Computed values

Calculations on a freestanding sheet of MoS₂Se₂W (uniaxial strain of +3.2% parallel to the shortest primitive vector, no Poisson relaxation) with GFN1-xTB (tight binding) (remark: without LO-TO splitting) yield a highest-frequency Γ mode without LO–TO splitting of 385 1/cm.

With DFT-PBEsol, we obtain for hexagonal gallium phosphide ((101̄0) plane strained biaxially by +2%) (remark: without LO-TO splitting) a highest-frequency Γ mode without LO–TO splitting of 350 1/cm. In the lab, unstrained GaP (zinc blende, F-43m) shows a highest zone-centre phonon of 367 cm⁻¹ (Raman spectroscopy).

With GFN1-xTB (tight binding), we obtain for a sheet of C (+0.5% uniaxial strain in its plane, at right angles to a shortest lattice vector) (remark: doubtful: the k-mesh, or the interpolation on it, may be too coarse; without LO-TO splitting) a highest-frequency Γ mode without LO–TO splitting of 1510 1/cm.

With DFT-PBEsol, we obtain for rhombohedral InO₃Sc (#161) (remark: without LO-TO splitting) a highest-frequency Γ mode without LO–TO splitting of 624 1/cm.

With SevenNet-l3i5 (machine-learned potential), we obtain for orthorhombic GeO₄Si (#65) (remark: without LO-TO splitting) a highest-frequency Γ mode without LO–TO splitting of 851 1/cm.

With SevenNet-0 (machine-learned potential), we obtain for tetragonal BaCoS₄Sn (#82) (remark: without LO-TO splitting) a highest-frequency Γ mode without LO–TO splitting of 333 1/cm.

Calculations on orthorhombic S₅Ta₂ (#55) with MACE-MPA-0 (machine-learned potential) (remark: without LO-TO splitting) yield a highest-frequency Γ mode without LO–TO splitting of 403 1/cm.

Calculations on LiBiCl4 (C2/m) with SevenNet-l3i5+D3(BJ) (machine-learned potential) (remark: without LO-TO splitting) yield a highest-frequency Γ mode without LO–TO splitting of 275 1/cm.

With SevenNet-0 (machine-learned potential), we obtain for cubic NbO₃Sr (#221) (remark: without LO-TO splitting) a highest-frequency Γ mode without LO–TO splitting of 555 1/cm.

With DFT-PBEsol, we obtain for KLaTi2O6 (Amm2) (+0.5% biaxial strain in the (001) plane) (remark: without LO-TO splitting) a highest-frequency Γ mode without LO–TO splitting of 720 1/cm.

Calculations on zinc-blende GeSn (under an applied pressure of 1.5 GPa) with PET-OMat-S (machine-learned potential) (remark: without LO-TO splitting) yield a highest-frequency Γ mode without LO–TO splitting of 230 1/cm.

Calculations on GaAsP2Te6 (R3) with r2SCAN+rVV10 (remark: without LO-TO splitting) yield a highest-frequency Γ mode without LO–TO splitting of 409 1/cm.

Calculations on trigonal MgS₂SeZn₂ (#156) with vdW-DF-C09 (remark: without LO-TO splitting) yield a highest-frequency Γ mode without LO–TO splitting of 366 1/cm.

Calculations on CaMgS2 (R-3m) (on the lattice of SrMgS2) with DFT-PBE (remark: doubtful; without LO-TO splitting) yield a highest-frequency Γ mode without LO–TO splitting of 365 1/cm.

With optB88-vdW, we obtain for low cristobalite (silica) (remark: without LO-TO splitting) a highest-frequency Γ mode without LO–TO splitting of 1091 1/cm. Measurements on SiO2 (P41212) find a highest zone-centre phonon of 1196 cm⁻¹ (powder, infrared spectroscopy).

With MACE-MPA-0 (machine-learned potential), we obtain for cubic FePd (iron palladium) (#221) (remark: not the ground state; without LO-TO splitting) a highest-frequency Γ mode without LO–TO splitting of 178 1/cm.

Calculations on PbFe2SnO6 (P4/mmm) with MACE-MPA-0 (machine-learned potential) (remark: without LO-TO splitting) yield a highest-frequency Γ mode without LO–TO splitting of 544 1/cm.

Calculations on zinc-blende GaN (F-43m) with PBE+D3(BJ) (remark: without LO-TO splitting) yield a highest-frequency Γ mode without LO–TO splitting of 528 1/cm. In the lab, it shows a highest zone-centre phonon of 552 cm⁻¹.

Calculations on rhombohedral Cd₂SeTe (#160) with DFT-PBEsol (remark: without LO-TO splitting) yield a highest-frequency Γ mode without LO–TO splitting of 176 1/cm.

Calculations on 2H delafossite copper indium oxide (+3% [0001] uniaxial strain) with DFT-PBEsol (remark: without LO-TO splitting) yield a highest-frequency Γ mode without LO–TO splitting of 666 1/cm. In experiments on unstrained CuInO2 (3-layer polytype, R-3m), the highest zone-centre phonon is 678 cm⁻¹ (powder, Raman).

Calculations on cubic ZnO (zinc oxide) (#216) (+3% equibiaxial strain in (111), other strain components zero) with PET-OMat-S (machine-learned potential) (remark: without LO-TO splitting) yield a highest-frequency Γ mode without LO–TO splitting of 328 1/cm. In the lab, unstrained ZnO (P63mc) shows a highest zone-centre phonon of 551.7 cm⁻¹ (single crystal, 10 K, inelastic neutron scattering).

With DFT-PBEsol, we obtain for cubic Al₃RuTi₄ (#229) (remark: without LO-TO splitting) a highest-frequency Γ mode without LO–TO splitting of 373 1/cm.

With PET-OMat-S (machine-learned potential), we obtain for CaF2-type cobalt disilicide (remark: without LO-TO splitting) a highest-frequency Γ mode without LO–TO splitting of 342 1/cm.

Calculations on zinc-blende gallium antimonide ((001) plane strained biaxially by -1%) with DFT-PBEsol (remark: without LO-TO splitting) yield a highest-frequency Γ mode without LO–TO splitting of 227 1/cm. Experiment gives unstrained GaSb (zinc blende, F-43m) a highest zone-centre phonon of 225.6 cm⁻¹ (Raman scattering).

Calculations on rock-salt hafnium carbide (#225) with rev-vdW-DF2 (remark: without LO-TO splitting) yield a highest-frequency Γ mode without LO–TO splitting of 428 1/cm.

Calculations on anatase-type zirconia ((110) plane strained biaxially by -1%) with DFT-PBEsol (remark: without LO-TO splitting) yield a highest-frequency Γ mode without LO–TO splitting of 623 1/cm. When unstrained ZrO2 (monoclinic, P21/c) is measured, the highest zone-centre phonon is 753 cm⁻¹ (powder, Raman spectroscopy).

Calculations on monoclinic O₄SiSn (#3) with rigid-ion Morse (force field) (remark: without LO-TO splitting) yield a highest-frequency Γ mode without LO–TO splitting of 994 1/cm.

Calculations on tetragonal BaP₂Pd₂ (#123) with DFT-PBEsol (remark: without LO-TO splitting) yield a highest-frequency Γ mode without LO–TO splitting of 325 1/cm.

Calculations on orthorhombic GaIn₂P₂Sb (#44) with PET-OMat-S (machine-learned potential) (remark: without LO-TO splitting) yield a highest-frequency Γ mode without LO–TO splitting of 329 1/cm.

With PET-OMat-S+D3(BJ) (machine-learned potential), we obtain for HfZr3Se8 (P-3m1) (remark: without LO-TO splitting) a highest-frequency Γ mode without LO–TO splitting of 255 1/cm.

Calculations on a freestanding sheet of BN (boron nitride) (both in-plane lattice constants changed by +1.6%) with PET-OMat-S+D3(BJ) (machine-learned potential) (remark: without LO-TO splitting) yield a highest-frequency Γ mode without LO–TO splitting of 1264 1/cm.

With DFT-PBEsol, we obtain for Ba2SrSeO6 (Fm-3m) (remark: without LO-TO splitting) a highest-frequency Γ mode without LO–TO splitting of 721 1/cm.